Al3PAsSb (P3m1, #156) was studied in hybrid DFT (HSE06), where its calculated largest Eg near the Fermi energy equals 1.089 eV and its calculated energy gap between occupied and unoccupied states equals 1.089 eV.

A neutral missing Br atom in a sheet of Ac2SiBr2 (35-atom supercell) was studied in HISS (remark: doubtful: the k-mesh, or the interpolation on it, may be too coarse), where its calculated largest Eg near the Fermi energy equals 0.761 eV.

SnGe2Si3N8 (Pm) was studied in revTPSS, where its calculated largest Eg near the Fermi energy equals 2.576 eV and its calculated energy gap between occupied and unoccupied states equals 2.576 eV.

ordered BeHg0.5Zn0.5Te2 (P3m1, #156) was studied in hybrid DFT (HSE06), where its calculated largest Eg near the Fermi energy equals 1.526 eV and its calculated energy gap between occupied and unoccupied states equals 1.526 eV.

Within hybrid DFT (HSE06), Cr incorporated on the Ag sublattice (site 1 of 2) in Ag3PS4 (Pmn2_1, #31) (on 1 of 12 sublattice sites) is found to have a calculated largest Eg near the Fermi energy of 1.397 eV, a calculated energy gap between occupied and unoccupied states of 1.397 eV, a total spin moment per cell of 5 μB and a maximum local spin moment of 4.080 μB. As measured, undoped Ag3PS4 (Pmn21) has an optical gap of 2.43 eV (at room temperature, by diffuse reflectance).

As incorporated on the N sublattice in Ba2AuN (R-3m, #166) (on 1 of 13 sublattice sites) was studied in DFT (r2SCAN), where its calculated largest Eg near the Fermi energy equals 0.788 eV and its calculated energy gap between occupied and unoccupied states equals 0.788 eV.

Ge incorporated on the Sb sublattice (next to 3 S and 3 Te) in Sb2S2Te (R3m, #160) (on 1 of 14 sublattice sites) was studied in r2SCAN+D3(BJ) (remark: doubtful: the cells may differ in a second way, such as a distortion that only some of them made, so their differences needn't come from the stated change), where its calculated largest Eg near the Fermi energy equals 0.820 eV and its calculated energy gap between occupied and unoccupied states equals 0.000 eV.

A neutral Sb-on-Se antisite (site 1 of 4) in TlSbSe2 (P1, #1) (32-atom supercell) was studied in hybrid DFT (HSE06), where its calculated largest Eg near the Fermi energy equals 0.490 eV and its calculated energy gap between occupied and unoccupied states equals 0.000 eV. When undoped TlSbSe2 (monoclinic, P21) is measured, the band gap is 0.82 eV (single crystal).

Within r2SCAN-L, Sc2AlN3 (Pmmn, #59) is found to have a calculated largest Eg near the Fermi energy of 0.689 eV and a calculated energy gap between occupied and unoccupied states of 0.689 eV.

Within hybrid DFT (HSE06), Mn incorporated on the Ca sublattice in rock-salt CaO (on 1 of 16 sublattice sites) is found to have a calculated largest Eg near the Fermi energy of 4.256 eV, a calculated energy gap between occupied and unoccupied states of 4.256 eV, a total spin moment per cell of 5 μB and a maximum local spin moment of 4.577 μB. When undoped CaO (Fm-3m) is measured, the band gap is 7.0 eV.

Within hybrid DFT (HSE06), Bi substituting for Sn (site 1 of 2) in SrCaSn2Te4 (P2/m) (1 in 8) (remark: doubtful: the k-mesh, or the interpolation on it, may be too coarse) is found to have a calculated largest Eg near the Fermi energy of 1.214 eV.

N substituting for O (site 5 of 5) in MgZrTiO5 (Cmc21) (10% N) was studied in DFT (r2SCAN), where its calculated largest Eg near the Fermi energy equals 1.177 eV and its calculated energy gap between occupied and unoccupied states equals 1.177 eV.

Within HISS, S substituting for Br in Ba2F2BrI (P4mm) (1 in 4) (remark: doubtful) is found to have a calculated largest Eg near the Fermi energy of 2.811 eV.

Within r2SCANh, neutral interstitial Se in Zr2Pt3S5Se5 (P3m1, #156) (45-atom supercell) is found to have a calculated largest Eg near the Fermi energy of 0.640 eV and a calculated energy gap between occupied and unoccupied states of 0.640 eV.

Within AM05, LaInO3 (P6_3/mmc, #194) is found to have a calculated largest Eg near the Fermi energy of 2.266 eV and a calculated energy gap between occupied and unoccupied states of 2.266 eV.

Within mBJ, InGa2P3 (Pmn2_1, #31) is found to have a calculated largest Eg near the Fermi energy of 2.131 eV and a calculated energy gap between occupied and unoccupied states of 2.131 eV.